monoclinic SnZn₂Te₂Se₂ (P2), at 4 GPa | N12 (remark: without LO-TO splitting) | highest zone-center phonon frequency 230 cm⁻¹
K2GeSnBi2 (P3m1) | HSE | lowest optical phonon at the zone centre (negative if imaginary) 26.06 cm⁻¹
InSb-IV (Cmcm), +2.4% uniaxial strain along [100] | optPBE-vdW | density of states within about 0.4 eV of the Fermi level 0.459 states/eV per atom | energy relative to the unstrained cell 4.406 meV/atom | uniaxial stress, positive in tension 1.753 GPa
α-germanium(II) selenide (Pnma), biaxially strained by -1% in the (001) plane | DD-r2SCANH | calculated smallest direct gap 1.410 eV [measured: unstrained GeSe (Pnma): smallest direct gap 1.15 eV (single crystal, room-temperature absorption)]
monoclinic Bi₂Sc₆SbS₃ (C2/m), uniaxial strain ε = +1.6% along [010] | HISS | calculated band gap 0.00 eV
monoclinic Pb₄Se₂STe (Cm) | LDA (remark: doubtful: it includes the strain energy of another functional's geometry) | formation energy -0.47 eV per atom
rhombohedral PbCdPAs (R3m) | r²SCAN (remark: metallic, and in good metals electrons carry most of the heat; the lattice part leaves out scattering by electrons, so may be too high) | lowest optical phonon at the zone centre (negative if imaginary) 39.22 cm⁻¹ | mean lattice thermal conductivity at 300 K 9.914 W/(m K) | lattice thermal conductivity across the c axis at 300 K 11.88 W/(m K) | lattice thermal conductivity along the c axis at 300 K 5.976 W/(m K) | mean lattice thermal conductivity at 300 K with a single isotope of each element 10.04 W/(m K)
cubic GaCu₂Ti (Fm3̄m) | WC | density of states within about 0.2 eV of the Fermi level 0.417 states/eV per atom | mean Fermi velocity 5.003 10⁵ m/s
cubic Al₃Cu (Pm3̄n) | GGA-PBEsol | electron-phonon coupling constant λ 0.974 | electrons' mean free path at 300 K 4.981 nm
cotunnite-type tin dichloride (Pnma) | LDA | volume 23.6 Å³ per atom [measured: volume 26.49 Å³/atom (diffraction)]
BaAgPSe3 (P21/m) | r2SCAN+SOC | density of states within about 0.4 eV of the Fermi level 0.123 states/eV per atom
orthorhombic Pt₅Fe (Cmmm) | SOGGA | calculated band gap 0.00 eV
orthorhombic HgCd₂BeSe₄ (Pmm2) | GGA-PBEsol | elastic Debye temperature 202.7 K
rhombohedral Cd₂Be₂S₃Te (R3m) | GGA-PBEsol | elastic Debye temperature 281.7 K
orthorhombic ordered SnSe₀.₂₅Te₀.₇₅ (Pmmm) | GGA-PBEsol | lowest optical phonon at the zone centre (negative if imaginary) -55.58 cm⁻¹
rhombohedral Ti₃S (R3̄c) | optB88-vdW (remark: doubtful: it includes the strain energy of another functional's geometry) | formation energy -0.64 eV per atom
monoclinic AlGaInP₂As (Cm) | GGA-PBEsol | formation energy -0.35 eV per atom
Ba2ZnIn (P4/mmm) | mBEEF | density of states within about 0.2 eV of the Fermi level 0.748 states/eV per atom | mean Fermi velocity 3.818 10⁵ m/s
tetragonal CdK₂SiSe₄ (I4̄) | HSE | calculated smallest direct gap 2.999 eV
Zn3InAlSeS5 (R3) | r²SCAN | volume 22.1 Å³ per atom
tetragonal Al₃PdCo₂ (P4/mmm) | HSE | calculated band gap 0.00 eV
trigonal Nb₃TiC₂P₂ (P3m1) | GGA-PBEsol | lowest optical phonon at the zone centre (negative if imaginary) 134.5 cm⁻¹ | resistivity from phonons at 300 K (in the basal plane) 15.78 μΩ cm | resistivity from phonons at 300 K (along c) 14.01 μΩ cm | electron-phonon coupling constant λ 0.264 | electrons' mean free path at 300 K 11.34 nm
Zn2CdTe3 (Cmc21) | vdW-DF3-opt1 | mean electron effective mass 0.07 electron masses
Fe2CrCSn (P4/mmm) | r²SCAN | calculated band gap 0.00 eV
cubic Ga₆Sr₄O₁₂Te (I4̄3m) | HSE | volume 19.4 Å³ per atom
monoclinic HSbS₂ (C2/m), biaxially strained by +0.8% in the (010) plane | r2SCAN+D3(BJ) | longest distance from H to its first shell of neighbours 1.351 Å | strain normal to the (010) plane -0.199 %
rhombohedral caesium hexafluoroosmate(V) (R3̄), uniaxial strain ε = -1.5% along [11̄00] | r2SCAN+D3(BJ)-ATM | net magnetic moment 0.38 μB per atom
RhCo5 (P4/mmm) | HSE | net magnetic moment 1.74 μB per atom
YLuV2O8 (I-4m2) | HSE (remark: without LO-TO splitting) | highest zone-center phonon frequency 943 cm⁻¹
orthorhombic Ga₃Ir₃TiHf₂Mg₃ (Imm2) | GGA-PBEsol (remark: doubtful) | mean electronic relative permittivity 19.95 | long-wavelength refractive index (mean over directions) 4.466
orthorhombic tungsten diphosphide, +2.25% shear deformation between [010] and [100] | GGA-PBEsol | calculated band gap 0.00 eV [measured: unstrained WP2 (Cmc21): band gap 0 eV (a metal, no gap)]
trigonal Al₂GaScN₄ (P3m1), uniaxial strain ε = -1.5% along [0001] | LDA | energy relative to the unstrained cell 1.982 meV/atom | uniaxial stress, positive in tension -3.528 GPa